Within DFT (PBE), trigonal CuInO2 (P3m1) is found to have a volume per atom of 14.4 A^3/atom. In experiments on CuInO2 (R-3m), the volume is 13.60 Å³/atom (diffraction).
Within DFT (PBEsol), tetragonal In3GaAl2As6 (P-4m2) is found to have a volume per atom of 25.4 A^3/atom.
Within DFT (PBE), orthorhombic PdPtGeSi (Pmc2_1) (superlattice period 1 + 1) is found to have a volume per atom of 16.0 A^3/atom.
monoclinic TiNbRe2 (C2/m) was studied in MACE-MPA-0 (machine-learned potential), where its volume per atom equals 15.7 A^3/atom.